Bi2Se2Te in R3m ((0001) in-plane biaxial strain of +2%) was studied in DFT (LDA), where its calculated minimum direct band gap equals 0.299 eV. In the lab, unstrained Bi2Se2Te (alloy, R-3m) shows a band gap of 0.25 eV (ARPES at 10-80 K).
Within HISS, Ti5Mo4Ru in P4/mmm is found to have a mean atomic volume of 15.2 A^3/atom.
Within optB88-vdW, ZnPbSn4N2 in P-6m2 is found to have a DOS within ~0.2 eV of EF of 0.333 states/eV per atom.
Li4CdN2 in C2/m ((0001) in-plane biaxial strain of +1.2%) was studied in HSE06+BSE, where its exciton binding energy (lowest direct state) equals 0.277 eV.
In6AsSb5 in Pmm2 was studied in vdW-DF (remark: doubtful: it includes the strain energy of another functional's geometry), where its heat of formation equals -0.12 eV atom⁻¹.
Within hybrid DFT (HSE06), CrTaF6 in P4/mmm (ordering with P4/mmm symmetry, 67% of pairs unlike) is found to have a highest spin magnetic moment among all atomic sites of 3.720 Bohr magnetons.
Mn8Zn in I4/mmm was studied in PET-OMat-S (machine-learned potential), where its heat of formation equals 0.05 eV atom⁻¹.
HgMnSSe in Cm was studied in SevenNet-l3i5 (machine-learned potential), where its mean atomic volume equals 26.2 A^3/atom.